Simulation summary

According to PBEsol+SOC, Fe₃Cr₃Ge₂ (R32) has a calculated electronic band gap of 0.00 eV.

According to HSE06, ZnSb₂O₆ (C2/m) has a calculated electronic band gap of 2.57 eV. When ZnSb2O6 (P42/mnm) is measured, the band gap is 3.31 eV (single crystal, 295 K, UV-vis absorption edge).

According to r2SCAN, NiRuF₆ (R3̄) has a calculated electronic band gap of 0.00 eV.

At the HSE06+D3(BJ) level, Hf2NbTe6 (P-31m) (P-31m order with 67% unlike pairs) shows a calculated electronic band gap of 0.00 eV.

At the r2SCAN level, SnNiCl₆ (R3̄) shows a calculated electronic band gap of 1.94 eV.

At the AM05 level, Zn₆Fe (Fm3̄m) (no spin) shows a calculated electronic band gap of 0.00 eV.

At the revPBE0 level, Cd2Hg2SeTe3 (Ima2) shows a calculated electronic band gap of 1.02 eV.

At the GW (G0W0 from r2SCAN) level, eriochalcite (H₄CuO₂Cl₂) (at 7.5 GPa) shows a calculated electronic band gap of 3.35 eV.

According to mBJ, Sc2InGaO6 (R3) (+0.75% uniaxial strain along [11-20]) has a calculated electronic band gap of 5.18 eV.

According to r2SCAN, Fe₂SmC₂ (I4/mmm) (+3% biaxial strain in the (100) plane, other dimensions held) has a calculated electronic band gap of 0.00 eV.

According to MS2, SrPd2SnP (I4mm) (-1.2% biaxial strain in the (001) plane) has a calculated electronic band gap of 0.00 eV.

At the HSE06 level, h-Al₂Ti (at 6 GPa) shows a calculated electronic band gap of 0.00 eV.

According to r2SCAN+D3(BJ), C9H11ClN2O (P-1) has a calculated electronic band gap of 3.00 eV.

At the WC level, ZnFeMnMo (F4̄3m) shows a calculated electronic band gap of 0.00 eV.

According to HSEsol, In₂Ni₃Pd₂ (C2/m) (+4.5% shear strain between [100] and [010]) has a calculated electronic band gap of 0.00 eV.

According to rVV10, C₁₆H₁₂N₈O₂ (P1̄) has a calculated electronic band gap of 1.92 eV.